Simulation summary

crystal & space group & case & functional & remark & result & expt. \\
\hline
Al & Fm-3m, #225 & (310)-oriented surface, slab with a stepped cut, 15.8 Å thick, in-plane periodicity 6.31 Å by 7.98 Å & DFT (r2SCAN) & - & work function 4.27 eV & Al (Fm-3m): work function 4.25 eV (clean surface in vacuum) \\
W & Im-3m, #229 & (6 5 -1) facet, off-cut from (110), not reconstructed & r2SCAN+rVV10 on rescaled PBEsol geometries & not checked against measurements & work function 4.80 eV & - \\
TiSi & Pnma, #62 & (011)-oriented surface, outer planes as cut: Si2/Si2/Ti2/Ti2 at depths of 0.0/0.6/1.4/2.1 Å, axes: 6.5 × 3.6 × 5.0 Å & optB88-vdW//rev-vdW-DF2 & not checked against measurements & work function 5.16 eV & - \\
NiAl & Pm-3m & (5 -1 1) surface, unreconstructed, vicinal to Al-ended (100), second lowest-energy edge termination in PBEsol at midway chemical potentials, whose least coordinated atom is Al with 6 neighbours, stoichiometric & LDA on rescaled PBEsol geometries & not checked against measurements & work function 4.11 eV & - \\
MoSi$_{2}$ & - & (1 1 -1) facet, C11b structure, unreconstructed, vicinal to (110), second lowest-energy edge termination in PBEsol at midway chemical potentials, whose least coordinated atom is Si with 5 neighbours, stoichiometric & RPBE on rescaled PBEsol geometries & not checked against measurements & work function 4.32 eV & - \\
Mo & Im-3m, #229 & (6 5 -1) facet, off-cut from (110), not reconstructed & DFT (PBEsol) & not checked against measurements & work function 4.50 eV & - \\
PtSi & Pnma & (011) surface, outer planes as cut: Pt2/Si2/Si2/Pt2 at depths of 0.0/0.9/1.9/2.7 Å, axes: 5.7 × 3.6 × 6.0 Å & r2SCAN+rVV10//rev-vdW-DF2 & not checked against measurements & work function 5.09 eV & PtSi (Pnma): work function 5.4 eV (approximate mid-value of reported values) \\
bare θ-TaN(0001), ending in Ta & - & - & r2SCAN+rVV10 & the surface is metastable, as it has a lower form & work function 5.23 eV & - \\
Al$_{3}$Ni$_{2}$ & P-3m1, #164 & (11-20)-oriented surface, axes: 4.0 × 4.0 × 4.9 Å & rev-vdW-DF2 & not checked against measurements & work function 4.86 eV & - \\
Cu & Fm-3m & cleavage through a sheet of interstitial H in the (111) plane, 36.17 H per nm² or 2 per primitive cell of the plane, neutral cell, cut between atomic planes 2.06 Å apart, with H on the relaxed surface after cleaving & DFT (r2SCAN) & - & work function (of the face with H) 4.88 eV & - \\
Ir & Fm-3m, #225 & (501)-oriented surface, off-cut from (100), not reconstructed & r2SCAN+rVV10 on rescaled PBEsol geometries & not checked against measurements & work function 5.43 eV & Ir (fcc, Fm-3m): work function 5.27 eV (298 K) \\
PdAl & P213 & (201) surface, outer planes as cut: Al/Al/Al/Pd at depths of 0.0/0.4/0.7/0.9 Å & RPBE//rev-vdW-DF2 & not checked against measurements & work function 4.24 eV & - \\
Nb & Im-3m, #229 & (110)-oriented surface, assuming the surface does not reconstruct & LDA on rescaled PBEsol geometries & not checked against measurements & work function 4.78 eV & work function 4.63 eV ((110) face) \\
Co & P6$_{3}$/mmc, #194 & (11-24)-oriented surface, off-cut from (0001), not reconstructed & RPBE on rescaled PBEsol geometries & not checked against measurements & work function 4.11 eV & Co (phase not stated): work function 5 eV (clean surface in vacuum) \\
NiSi2 & - & (113) surface, fluorite structure, unreconstructed, terrace ending in a whole Si-Ni-Si layer, vicinal to (111), second lowest-energy edge termination in PBEsol at midway chemical potentials, whose least coordinated atom is Si with 5 neighbours, with 1 more Si atom per period than the crystal and its terraces would have & r2SCAN+rVV10 on rescaled PBEsol geometries & not checked against measurements & work function 4.86 eV & - \\
pseudomorphic Cu overlayer on Ru(0001) at 1 ML coverage & - & - & RPBE & the added element's arrangement is assumed & work function 4.39 eV & - \\
Ni$_{2}$Si & Pnma, #62 & (101)-oriented surface, outer planes as cut: Ni/Ni/Si/Ni at depths of 0.0/0.1/0.3/0.6 Å, axes: 5.0 × 3.7 × 7.0 Å & optB88-vdW//rev-vdW-DF2 & not checked against measurements & work function 4.91 eV & Ni2Si (Pnma): work function 4.94 eV \\
CuAl & C2/m & (110) surface, outer planes as cut: Cu/Cu/Cu/Al at depths of 0.0/0.4/0.8/1.0 Å, axes: 12.1 × 4.1 × 6.9 Å & rev-vdW-DF2 & not checked against measurements & work function 4.59 eV & - \\
clean Ta(110) surface & - & - & RPBE on r2SCAN+rVV10 geometries & - & work function 4.66 eV & - \\
Rh(111) with a top layer of composition Rh0.75Mn0.25 & - & - & RPBE & the added element's arrangement is assumed & work function 4.74 eV & - \\
VSi$_{2}$ & P6$_{2}$22, #180 & (10-12)-oriented surface, outer planes as cut: Si/Si2/Si/Si at depths of 0.0/0.4/0.9/1.2 Å & rev-vdW-DF2 & not checked against measurements & work function 5.10 eV & VSi2 (P6422): work function 4.63 eV (photoemission in ultrahigh vacuum) \\
bare tetragonal W2N(001), of the β-Mo2N type & - & - & r2SCAN on r2SCAN+rVV10 geometries & the surface is metastable, as it has a lower form & work function 3.78 eV & - \\
Al$_{3}$Nb & I4/mmm, #139 & (110)-oriented surface, outer planes as cut: AlNb/Al2/AlNb/Al2 at depths of 0.0/1.4/2.7/4.1 Å, axes: 3.8 × 3.8 × 8.6 Å & RPBE//rev-vdW-DF2 & not checked against measurements & work function 4.02 eV & - \\
Rh$_{2}$Si & Pnma, #62 & (101)-oriented surface, outer planes as cut: Rh/Rh/Rh/Si at depths of 0.0/0.2/0.4/0.7 Å, number 2 by rising energy of 2 such terminations, which differ deeper down, axes: 5.5 × 3.9 × 7.4 Å & rev-vdW-DF2 & not checked against measurements & work function 4.99 eV & - \\